Simulation summary

According to PBE+D3(BJ), Al4Te2SeS [P3m1] has a theoretical band gap of 0.91 eV. At the LDA (VWN) level, TiNb₂TaC₄ (titanium niobium tantalum carbide) [P2/m] (ε_[010] = +3.6%, uniaxial) shows a density of states within about 0.2 eV of the Fermi level of 0.360 states/eV per atom. According to MACE-MPA-0 (machine-learned potential), K3AgCr2O8 [P-3m1] has a lowest optical phonon at the zone centre (negative if imaginary) of -34.94 cm⁻¹. At the PBE+D3(BJ) level, CdIn₂Se₄ (cadmium indium selenide) [C2] (remark: doubtful: it includes the strain energy of another functional's geometry) shows an energy relative to the I-42m order of 0.245 meV/atom. At the GGA-PBE level, ScCoAl intermetallic [Amm2] shows a theoretical gap between filled and empty bands at the mesh's k-points, which can be wider than the band gap (0 if under 0.1 eV) of 0.00 eV. At the GGA-PBE level, InGa₃Al₂P₆ (indium gallium aluminum phosphide) [P3m1] shows an energy of formation of -0.44 eV/atom. According to r²SCAN, BAlN₂ [P6̄m2] has a volume of 9.7 Å³/atom. At the GW (G0W0@PBE) level, h-BN [P63/mmc] (+2.4% biaxial strain in the (0001) plane) shows a theoretical smallest direct gap of 4.832 eV. In experiments on BN (hexagonal (h-BN), P63/mmc), the smallest direct gap is 6.4 eV (film, 300 K, photocurrent spectroscopy). According to PBE+D3(BJ), MoCrS₄ (molybdenum chromium sulfide) [P6̄m2] (biaxial ε∥ = +2.4%, (0001) plane) has a volume of 17.1 Å³/atom. According to AM05+SOC, NdSe (neodymium selenide) [Fm3̄m] (in the NdTe lattice) has a net moment of 1.92 μB/atom. At the MS2 level, Zr₄CdAlC₂ (zirconium cadmium aluminum carbide) [P6̄m2] (remark: doubtful: it includes the strain energy of another functional's geometry) shows an energy of formation of -0.66 eV/atom. According to MACE-MPA-0 (machine-learned potential), TiC (titanium carbide) [Fm3̄m] (in the HfC lattice) (remark: without LO-TO splitting) has a top optical phonon of 157 cm-1. According to DFT-LDA, HfC2 [P6/mmm] has a density of states within about 0.2 eV of the Fermi level of 0.274 states/eV per atom and a mean Fermi velocity of 8.666 10⁵ m/s. At the PBE+D3(BJ) level, TaMoSSe3 [P3m1] (+1% biaxial strain in the (0001) plane) shows a strain normal to the (0001) plane of -0.296 %. At the MACE-MPA-0 (machine-learned potential) level, BiAlO₃ (bismuth aluminum oxide) [R3m] (biaxial ε∥ = -1.2%, (0001) plane) shows a volume of 11.5 Å³/atom. At the GGA-PBE level, K3Bi2 [C2/c] (remark: doubtful) shows a density of states within about 0.2 eV of the Fermi level of 0.786 states/eV per atom. At the r²SCAN level, rock-salt CaSe (+2.25% shear, axes [001] and [110]) shows a theoretical smallest direct gap of 3.411 eV. Experiment gives unstrained CaSe (NaCl structure, Fm-3m) a smallest direct gap of 4.9 eV (2 K, at X). According to DFT-LDA, AuSn₂ intermetallic [Fm3̄m] has a mean distance to the nearest neighbour of 2.870 Å, a lattice constant a of 6.627 Å and a mean distance from the Sn site to its 4 nearest neighbours of 2.870 Å. According to GGA-PBEsol, NaCuHfN2 [P-4m2] has a density of 6.415 g/cm³, a mean distance to the nearest neighbour of 2.192 Å, a lattice constant a of 3.703 Å, a lattice constant c of 5.531 Å and a mean distance from the Hf site to its 4 nearest neighbours of 2.099 Å. According to HSE06@PBE, Ga3AlAs3Sb [Cm] (+1.6% uniaxial strain along [001]) has a theoretical band gap of 0.92 eV. At the PBE+D3 level, a nanosheet of BiTeCl (+1.6% uniaxial strain along the shortest lattice vector, other dimensions fixed) shows a theoretical smallest direct gap of 1.810 eV. At the vdW-DF-cx level, NbWSi₄ (niobium tungsten silicide) [Amm2] shows an energy of formation of -0.21 eV/atom. At the GGA-PBE level, wurtzite BAs [P63mc] (+2% biaxial strain in the (0001) plane, other dimensions held) shows a static permittivity of 9.9. According to GGA-PBEsol, theta-TaN (biaxial ε∥ = -1%, (0001) plane) has a strain normal to the (0001) plane of 0.391 %. According to GGA-PBE, PtNi₃Al₄ intermetallic [P4/mmm] has a density of states within about 0.2 eV of the Fermi level of 0.394 states/eV per atom. At the GGA-PBEsol level, Cu2InAlO4 [P-3m1] (+2% biaxial strain in the (10-10) plane, other dimensions held) shows a theoretical smallest direct gap of 1.081 eV. At the r²SCAN+D3(BJ) level, HfSnS₄ (hafnium tin sulfide) [P3̄m1] (ε_[112̄0] = +0.8%, uniaxial) shows an energy relative to the unstrained cell of 0.565 meV/atom and a uniaxial stress, positive in tension of 1.068 GPa. According to GW (G0W0@LDA), rutile TiO2 [P42/mnm] (+2% uniaxial strain along [001]) has a theoretical smallest direct gap of 3.211 eV. When unstrained TiO2 (rutile, P42/mnm) is measured, the smallest direct gap is 3.2 eV. At the GGA-PBEsol level, ordered Ge₀.₇₅Si₀.₂₅ [C2/m] (biaxial ε∥ = +0.8%, (100) plane) shows a lowest optical phonon at the zone centre (negative if imaginary) of 81.00 cm⁻¹. At the PET-OMat-S (machine-learned potential) level, In₃As₂Sb [P3m1] (uniaxial [112̄0] strain of +1.5%, laterally clamped) shows an energy relative to the unstrained cell of 1.511 meV/atom and a uniaxial stress, positive in tension of 1.056 GPa. At the MACE-MPA-0 (machine-learned potential) level, IrCoGe₂ (iridium cobalt germanide) [P2₁] shows a volume of 13.9 Å³/atom. At the SevenNet-0 (machine-learned potential) level, Cd2Zn3S3Se2 [R3m] (+1.6% biaxial strain in the (0001) plane) shows a volume of 24.4 Å³/atom.